Formula; Symmetry; System; Theory; Remark; Top optical phonon [cm⁻¹]; lab value
AgMn2GaSe4; I-42m; on the lattice of AgCd2GaSe4; r2SCAN meta-GGA; without LO-TO splitting; 219; -
KLaO2; R-3m; -; GGA-PBEsol; without LO-TO splitting; 414; -
ordered CaCu2Te1.5Se0.5; Cm; at 6 GPa; HSE06 hybrid DFT; without LO-TO splitting; 235; -
CuYGe; P63mc; on the lattice of CuYSn; HSE06 hybrid DFT; without LO-TO splitting; 190; -
CuSnBi; F-43m; -; GGA-PBEsol; without LO-TO splitting; 112; -
SbB3P2As2; P3m1; on the lattice of AlB3P2As2; SevenNet-l3i5 (machine-learned potential); "doubtful: it relaxed to a cell whose proportions differ from the given one's by over 8%; without LO-TO splitting"; 748; -
RbLi2Sb; Amm2; -; GGA-PBEsol; without LO-TO splitting; 420; -
FeIr7; Fm-3m; at 20 GPa; HSE06 hybrid DFT; "not the ground state; without LO-TO splitting"; 246; -
Cs2NaTaSe4; I-42m; -; vdW-DF3-opt1; without LO-TO splitting; 269; -
MoP (molybdenum monophosphide); P63/mmc; -; PET-OMAD-S (machine-learned potential); without LO-TO splitting; 449; MoP (P-6m2): highest zone-centre phonon = 409 cm⁻¹ (single crystal, Raman at room temperature)
Mg2CdSc6In3; C2/m; +2.4% biaxial strain in the (100) plane; HSE06 hybrid DFT; without LO-TO splitting; 282; -
La2OCl; R-3m; -; GGA-PBEsol; without LO-TO splitting; 334; -
CdSc2ZrO; P4/mmm; on the lattice of MgSc2ZrO; MACE-MPA-0 (machine-learned potential); without LO-TO splitting; 365; -
PtAg2Cu3; P-6m2; -; r2SCAN meta-GGA; without LO-TO splitting; 217; -
Ca2PtCu3; R-3m; -; PET-OMat-S (machine-learned potential); without LO-TO splitting; 215; -
half-Heusler TiIrAs; -; at 2 GPa; DFT-LDA; without LO-TO splitting; 261; -
LiNbO3-type zinc metagermanate; R3c; +5.4% shear strain between [1-100] and [11-20]; GGA-PBEsol; without LO-TO splitting; 720; -
In5Ga2Sb5As2; R3m; at 3 GPa; r2SCAN meta-GGA; without LO-TO splitting; 232; -
LuHOSe; P21/m; -; MACE-MPA-0 (machine-learned potential); without LO-TO splitting; 3237; -
Cu2GeSe3; P31m; -; PET-OMat-S (machine-learned potential); without LO-TO splitting; 226; -
Al3PAsSb; Cm; +2.25% shear strain between [010] and [001]; GGA-PBEsol; without LO-TO splitting; 415; -
TiGeSi2O8; Immm; -1.6% biaxial strain in the (001) plane; r2SCAN meta-GGA; without LO-TO splitting; 935; -
BaSrCdTeO6; Cm; on the lattice of BaSrZnTeO6; GGA-PBEsol; without LO-TO splitting; 773; -
Sr2PtAuN; P4/mmm; -; PET-OMat-S (machine-learned potential); without LO-TO splitting; 754; -